| compound | space group | case | measured | functional | result |
|---|---|---|---|---|---|
| C28H20F4N6 | P21/m | - | volume 10.41 Å³/atom (300 K, diffraction) | PET-OMAD-S+D3(BJ) (machine-learned potential) | cell volume per atom 10 Å³ per atom |
| BrI | Cmcm | under biaxial strain of -1% in the (001) plane | - | DFT (LDA) | average electron effective mass 0.85 m0 |
| HfTa2NbC3 | R3m | - | - | DFT-PBEsol | ΔE$_f$ -0.6 eV atom⁻¹ |
| La$_2$MoWN$_6$ | R3 | - | - | DFT-HSE06 | onset energy of strong light absorption (abs. coeff. 10/μm) 2.571 eV; optical reflectance for 589 nm light 34.91 %; n(589 nm) 3.889; extinction coefficient at 589 nm 0.003; n(193 nm) 1.948; extinction coefficient at 193 nm 1.443 |
| Cd$_3$Be$_2$Se$_5$ | Imm2 | - | - | PET-OMAD-S (machine-learned potential) | ΔE$_f$ -0.6 eV atom⁻¹ |
| paramontroseite VO$_2$ | Pnma | +2% strain along [001], no Poisson relaxation | - | BEEF-vdW | density of electronic states g(E) within roughly 0.4 eV on either side of the Fermi level 0.515 states/eV per atom; spin polarization near the Fermi level 96.25 %; largest local magnetic moment (spin contribution) 1.054 μ_B |
| Mn$_2$Ga$_2$Si | P$\bar{3}$m1 | under biaxial strain of -2% in the (0001) plane | - | DFT-PBEsol | density of electronic states g(E) within roughly 0.2 eV on either side of the Fermi level 0.640 states/eV per atom; spin polarization near the Fermi level 21.97 %; largest local magnetic moment (spin contribution) 1.688 μ_B; magnetocrystalline anisotropy energy (positive for an easy axis) 0.138 meV per atom; magnetocrystalline anisotropy energy density (positive for an easy axis) 1.664 MJ/m³; orbital magnetic moment of the most magnetic element 0.025 μ_B |
| ScAuSn | P$\bar{6}$2m | - | - | DFT-HSE06 | density of electronic states g(E) within roughly 0.2 eV on either side of the Fermi level 0.304 states/eV per atom |